formula; symmetry; case; method; remark; calculated band gap [eV]; expt.
cubic SrH2 (strontium hydride); Fm-3m; -; GGA-PBEsol; -; 0.60; -
rhombohedral BiS3Sb; R3m; freestanding sheet, 2 layers thick; DFT-LDA; -; 0.52; -
monoclinic HfZrO4 (HZO); Pc; -; HSE06@PBE; -; 5.97; -
Si (silicon); -; (1 1 1) face, H-passivated thin film, t = 12.6 Å; GGA-PBE; -; 1.01; bulk Si (diamond cubic, Fd-3m): band gap = 1.1 eV
ZnO (zinc oxide); -; (10-10) face, film thickness 11.4 Å; r2SCANh+D4; -; 2.12; bulk ZnO (wurtzite, P63mc): band gap = 3.2 eV
monoclinic COSSi2; Cc; -; GW (G₀W₀@PBE); -; 3.96; -
β-ZnP2; P21/c; (001) surface, 11.2 Å film; HSE06@PBE; -; 0.86; bulk ZnP2 (P21/c): band gap = 1.6 eV (a direct gap, at an unstated temperature, from exciton absorption spectra)
orthorhombic CsNa2O6Rb3; Pmm2; -; HSE06@PBE; -; 2.47; -
cubic Se5Te3; Pm-3m; -; r²SCAN; -; 0.00; -
tetragonal Cr4Fe3N2Ru; I4/mmm; -; GGA-PBEsol; doubtful; 0.00; -
Mg2SSe; R-3m; (11-20) surface, 7.5 Å film; HSE06@PBE; -; 2.48; -
tetragonal Al5P3Sb2(1 0 0); I-4m2; film thickness 8.1 Å; HSE06+D3(BJ); -; 1.28; -
WMo3O12; Amm2; sheet, 1 layer; HSE06@PBE; -; 1.77; -
LaO; Fm-3m; (110) surface, 7.2 Å film; GGA-PBEsol; -; 0.00; bulk LaO (NaCl type, Fm-3m): band gap = 0 eV (metallic, no gap)
Ba2LaTaO6; C2/m; (010) surface, 9.2 Å film; GGA-PBE; -; 2.05; -
SrPb; P21/m; -; r²SCAN; -; 0.00; -